DFT results

Q: What does rSCAN give for Rb2NbCl6 [Fm-3m]?
A: The density of states N(E) averaged over approximately E_F ± 0.2 eV is 1.145 states/eV per atom.

Q: What does GGA-PBEsol give for RbPbRhF6 [F-43m] (remark: without LO-TO splitting)?
A: The highest phonon wavenumber at q = 0 (without LO–TO splitting) is 548 cm⁻¹.

Task: estimate the SCAN result for GeGaBiSe [P3m1].
Answer: electron effective mass 0.19 m₀

Q: What does LAK give for ZrVN2 [P3m1]?
A: The density of states N(E) averaged over approximately E_F ± 0.4 eV is 0.569 states/eV per atom.

Q: What does GGA-PBEsol give for Hf2InSi2 [Immm]?
A: The enthalpy of formation is -0.5 eV per atom.

Q: What does r²SCAN give for NiAu3In [I4mm] ((100) biaxial strain, ε_∥ = +2%, ε_⊥ = 0)?
A: The average nearest-neighbor distance is 2.785 Å, the shortest bond length from Au to its first coordination sphere is 2.661 Å and the d_max from Au to its first coordination shell is 3.337 Å.

Q: What does DFT-LDA give for CsKGe2H6 [Pm]?
A: The enthalpy of formation is -0.3 eV per atom.

Q: What does HSE give for SrSc2S3O [Cmc21] (+0.75% (001) biaxial strain)?
A: The calculated VBM–CBM gap is 2.0 eV.

Task: estimate the r²SCAN result for scrutinyite (PbO2) (pressurized to 2 GPa).
Answer: a 5.052 Å, b 5.901 Å, lattice parameter c 5.456 Å, density ρ 9.768 g cm⁻³, average nearest-neighbor distance 2.129 Å and shortest bond length from O to its first coordination sphere 2.129 Å
Measurements on PbO2 (Pbcn) find a = 4.947, b = 5.951, c = 5.497 Å (diffraction, on the paper's own axes). Measurements on PbO2 (α, Pbcn) at ambient pressure find a density of 9530 kg/m³.

Task: estimate the Stillinger-Weber (force field) result for HgZn6Se7 [R3m].
Answer: G_VRH 25.81 GPa, E_VRH 67.97 GPa, elastic stiffness constant C11 102.4 GPa, elastic stiffness constant C12 45.88 GPa, elastic stiffness constant C13 40.89 GPa and elastic stiffness constant C33 96.76 GPa

Q: What does DFT-LDA give for Hf2MnSe3S3 [Cm]?
A: The net magnetic moment μ is 0.3 μB/atom.

Task: estimate the HSE result for Ti8Ru3Ag [P4/mmm].
Answer: volume per atom 16 Å³ per atom

Task: estimate the GGA-PBEsol result for AlPTe2Se2 [P1] (remark: doubtful).
Answer: static dielectric constant ε_0 17

Q: What does r2SCANh give for C6F15P [R-3] (pressurized to 4.5 GPa)?
A: The calculated VBM–CBM gap is 5.9 eV.

Task: estimate the BEEF-vdW result for NbS [P-6m2].
Answer: calculated VBM–CBM gap 0.0 eV

Task: estimate the mTASK result for Mg2In2O5 [P63/mmc] (remark: doubtful).
Answer: hole eff. mass (directional harmonic avg.) 3.914 m₀